DFT results

L21 MgNi2Sb | PBEsol | DOS within ~0.2 eV of E_F 0.419 states/eV per atom | mean carrier speed at the Fermi energy 6.289 10⁵ m/s | direction-averaged ω_p 5.631 eV | product of resistivity and electron mean free path, averaged over directions 10.05 10⁻¹⁶ Ω m²
GeSiC (P3m1) | r²SCAN | wavenumber of the lowest-lying optical phonon at the Brillouin zone centre (negative if imaginary) 93.91 cm-1
orthorhombic Zn2CdSe3 (Imm2) | r²SCAN | crystal density 5.401 g cm⁻³ | mean nearest-neighbour distance 2.483 Å | unit-cell edge length a 4.094 Å | b-axis lattice constant 12.34 Å | c-axis lattice parameter 5.844 Å | average of the 4 shortest interatomic distances from the Se site 2.522 Å
trigonal Mo2Nb2Se5Te3 (P3m1) | revTPSS | net magnetization 0.00 Bohr magnetons per atom
Mo2W5 (R-3m) | r²SCAN | room-temperature resistivity 5.8 μΩ·cm
CdHg4Se2Te3 (I-4m2) | LDA | volume 30.3 Å³ per atom
cubic Ga5MgO8 (F-43m) | PBEsol | volume 10.7 Å³ per atom
tetragonal IrCaSi3 (I4mm) | HSE12s | volume 17.1 Å³ per atom
Cr2GaC (C2/m) | PBEsol (remark: doubtful: it relaxed to a cell whose proportions differ from the given one's by over 8%) | enthalpy of formation -0.15 eV per atom
L21 Co2MnGe, at a pressure of 10 GPa | HISS | computed energy band gap 0.00 eV; vs expt.: Co2MnGe (L21 Heusler, Fm-3m) at ambient pressure: band gap = 0 eV (metallic, no gap)
orthorhombic Ca2PF (Pmmn) | B3LYP | computed energy band gap 2.42 eV
rhombohedral InB4NP4 (R3m), fixed InB4NAs4 cell | HSE06 | computed energy band gap 1.29 eV
NaAlI4 (I-4) | N12 | mean electronic dielectric constant ε_∞ 2.505 | directionally averaged long-wavelength refractive index 1.583 | extraordinary minus ordinary refractive index 0.009
body-centered cubic Au | LDA | volume 16.8 Å³ per atom; vs expt.: Au (Fm-3m): volume = 16.88 Å³/atom (293 K, diffraction)
orthorhombic In2Ba2O5 (Ima2), uniaxial strain ε = +2.4% along [100] | PBEsol (remark: doubtful) | static relative permittivity 16.5
cubic InIr2Sc (Fm-3m) | PET-OMAD-S (machine-learned potential) | bulk modulus K 186 GPa